Calculated properties

formula; symmetry; case; theory; remark; result; experimental value
Al2PAs; P3m1, #156; under uniaxial strain of +2% in the [0001] direction; LDA; -; average electron effective mass 0.32 mₑ; -
MnZrSi; Pnma, #62; magnetic moments reversed on every other (010) plane; PBE; -; magnetic moment 0.00 μB per atom; -
ε-iron monosilicide; -; uniaxial strain ∥ [111]: +1.6%, transverse dimensions constant; GW (G₀W₀@PBEsol); doubtful: the gap is so narrow that the bands may be crossed or inverted; calculated energy band gap 0.13 eV; unstrained FeSi (B20 cubic chiral, P213): band gap = 0.06 eV (single crystal, electrical resistivity)
YGa2BN4; P3m1; -; LDA; -; calculated energy band gap 1.76 eV; -
SnSi5C4Ge2; Cm, #8; -; PBEsol; -; volume 14.2 A^3/atom; -
Cu3Co5; Fmm2, #42; -; PBEsol; -; magnetic moment 1.01 μB per atom; -
Ti2NbZrSi4; Cmmm, #65; -; optB88-vdW; -; density of electronic states g(E) within roughly 0.2 eV on either side of the Fermi level 0.577 states/eV per atom; -
NbNiGe2Si2; C2; -; PET-OMAD-S (machine-learned potential); -; volume 14.5 A^3/atom; -
germanium triphosphide (GeP3); R-3m, #166; under 2 GPa; PBE; -; volume 17.6 A^3/atom; GeP3 (R-3m) at ambient pressure: volume = 17.81 Å³/atom (diffraction)
MoSe2; -; sheet, -0.5% biaxial strain in its plane; PBEsol; without LO-TO splitting; highest Γ-point phonon frequency 356 cm⁻¹; -
LiFePO4; Pnma; +1.5% uniaxial strain along [100], other dimensions held; PBEsol; not the ground state; magnetic moment 0.57 μB per atom; unstrained LiFePO4 (orthorhombic olivine, Pnma): saturation moment per atom = 0.6286 μB (single crystal, in a saturating field, 5 K, pulsed-field magnetization)
Mo2S3Te; P-6m2; +2% biaxial strain in the (0001) plane; PBE+D3(BJ); -; volume 19.4 A^3/atom; -